DFT results

NaCuO (sodium copper oxide) [No. 139] by HSE06 hybrid DFT -> computed band gap 2.67 eV
Heusler Ni$_{2}$ZrGa [No. 225] by GGA-PBE -> computed band gap 0.00 eV; vs measured: band gap = 0 eV (a metal, no gap)
Y2Rh3Ga [R-3m] by r2SCAN meta-GGA -> computed band gap 0.00 eV
Lu2ZnHfO6 [Cmc21] by an optimally tuned hybrid with spin-orbit coupling -> computed band gap 5.95 eV
Li2Cu2HfS4 [R-3m] by HSE06 hybrid DFT -> computed band gap 0.00 eV
KAuO$_{2}$ (potassium gold oxide) [No. 63] by DD-r2SCANH with spin-orbit coupling -> computed band gap 4.63 eV
Ti$_{5}$Sb$_{3}$ (titanium antimonide) [No. 193] by GGA-PBE -> computed band gap 0.00 eV
BiF$_{3}$ (bismuth fluoride) [No. 63] by HSE06 hybrid DFT -> computed band gap 6.84 eV